Calculated properties

| formula | symmetry | case | experiment | functional | remark | result |
|---|---|---|---|---|---|---|
| tetragonal Rh2CuSb | I4/mmm, #139 | - | - | r²SCAN+rVV10, from the Fermi surface | - | ⟨ħω_p⟩ 5.99 eV |
| hexagonal Hf4TlC3 | P6_3/mmc, #194 | - | - | r2SCAN meta-GGA | - | calculated E_gap 0.00 eV |
| ε-Cu3Sn | Pmmn, #59 | (0 0 1) slab | - | r2SCAN meta-GGA | - | adsorption energy E_ads of O at the r2SCAN level 0.92 eV |
| monoclinic niobium ditelluride | C2/m, #12 | - | - | r²SCAN+rVV10 | - | E_exf per unit area 28.8 meV/Å^2; exfoliation energy excluding the vdW contribution 10.02 meV/Å^2 |
| wurtzite beryllium oxide | - | - | volume 6.90 Å³/atom (diffraction) | r²SCAN+rVV10 | - | average volume per atom 6.8 Å3/atom |
| Pb16Ti15WO48 | Fm-3m | - | - | r²SCANh | - | calculated E_gap 0.00 eV |
| orthorhombic Ni9GaB8 | Cmcm, #63 | Li interstitial (Li_{i}) | - | r2SCAN meta-GGA | - | binding energy (BE) of one additional Li atom -1.79 eV; insertion voltage V_ins (one Li atom added) -1.79 V; relaxation volume Ω_rel of an interstitial lithium atom 9.6 Å³; M_tot(host cell + one Li atom) − M_tot(host cell) 0.00 Bohr magnetons |
| triclinic K4HfO4 | P-1, #2 | (1 0 1) slab | - | r2SCAN meta-GGA | - | VBM depth below vacuum 3.41 eV |
| monoclinic CrGe8As7Te20 | Cm, #8 | - | - | r²SCAN+rVV10 | - | average volume per atom 27.3 Å3/atom |
| monoclinic BiV47N24 | Cm, #8 | - | - | r2SCAN meta-GGA | - | net magnetization 0.00 Bohr magnetons per atom |
| Ba3Ag4Sn4 | Immm | (107) surface | - | r2SCAN meta-GGA | - | work function φ 3.47 eV |
| tetragonal CaLa2Se4 | I-42d, #122 | (2 1 3) slab | - | r²SCAN+rVV10 | - | surface formation energy 0.81 J m-2 |
| hexagonal Zr2Fe3Ge | P6_3/mmc, #194 | (0001) slab | - | r2SCAN meta-GGA | - | work function φ 3.64 eV |
| monoclinic Fe3ZnSb8 | P2/m, #10 | - | - | r2SCAN meta-GGA | - | average volume per atom 21.9 Å3/atom |
| Bi3O2S3 | I4/mmm | interstitial H | - | the study of a defect (r²SCAN+rVV10, against HSE06's band edges) | - | E_f(defect) at EF = (EV + EC)/2 for the most favorable chemical potentials 0.81 eV |
| orthorhombic strontium cerate | - | (1 2 1) slab | - | r2SCAN meta-GGA | - | VBM depth below vacuum 5.51 eV |
| AuInSe2 | I-42m | neutral In vacancy, In-rich | - | r²SCAN+rVV10 | - | E_f 3.97 eV |
| orthorhombic MgPtIn | Pnma, #62 | - | - | r2SCAN meta-GGA | - | average volume per atom 19.3 Å3/atom |
| tetragonal iron monoaluminide | P4/mmm, #123 | (1 0 1) slab | - | r2SCAN meta-GGA | - | adsorption energy E_ads of F at the r2SCAN level -1.312 eV |
| Ca7Ta12SiO38 | R3 | (12-32) surface | - | r2SCAN meta-GGA | - | surface formation energy 0.83 J m-2 |
| orthorhombic BaIn2Te4 | Cccm, #66 | - | - | r2SCAN meta-GGA | - | crystallographic density Dx 5.33 g/cm3; E_hull (compound itself excluded from the hull) -54 meV per atom; cohesive energy 3.26 eV/atom |
| monoclinic Ba3HfTa4O15 | Pc, #7 | - | - | r²SCAN+rVV10, averaged at 300 K | - | avg. mh* 3.64 m0 |
| ZnSnAsP | I212121 | - | - | evGW0 from r²SCAN | - | minimum direct band gap (evGW0) 1.21 eV |
| rhombohedral Lu6WO12 | R-3, #148 | - | - | r2SCAN meta-GGA | - | crystallographic density Dx 9.76 g/cm3; E_hull (compound itself excluded from the hull) -10 meV per atom; cohesive energy 7.18 eV/atom |
| orthorhombic CaPdZn | Pnma, #62 | (2 0 1) slab | - | r2SCAN meta-GGA | - | surface formation energy 0.96 J m-2 |
| triclinic Gd8Lu7CrO24 | P-1, #2 | - | - | r2SCAN meta-GGA | - | crystallographic density Dx 9.03 g/cm3; E_hull (compound itself excluded from the hull) 54 meV per atom; cohesive energy 7.01 eV/atom |
| Dy2MoO6 | C2/c | - | - | HSE06 hybrid DFT | 4f levels left out | calculated lowest direct bandgap 3.59 eV |
| LaAgSb2 | P4/nmm | (102) surface | - | r²SCAN+rVV10 | - | surface formation energy 0.91 J m-2 |
| rhombohedral tricalcium tungstate | R-3, #148 | - | - | r²SCAN+rVV10 | - | electron DOS mass 4.12 m0; density of states effective mass of holes mdh 14.12 m0; minimum energy separation to the next conduction band for states near the CBM 0.14 eV; m*e along the lightest axis 1.99 m0; m*e along the heaviest axis 2.27 m0; abs(Ec↑ − Ec↓) 0.00 eV |
| α′-gallium(III) sulfide | Cc, #9 | - | volume 21.34 Å³/atom (294 K, diffraction) | r²SCAN+rVV10 | - | average volume per atom 21.4 Å3/atom |
| tetragonal VNi4Zn3 | I4/mmm, #139 | - | - | r2SCAN meta-GGA | - | formation enthalpy -0.16 eV/atom |
| IrCu3 | Pnma | - | - | r2SCAN meta-GGA | - | elongation of the Wulff shape 1.05; Wulff shape flatness 1.03; percentage area of the main crystallographic form in the equilibrium habit 22 %; weighted surface energy γ̄ (Wulff shape) 1.999 J m-2; formation energy at a particle size of 5 nm 0.227 eV/atom; equilibrium morphology sphericity 0.95 |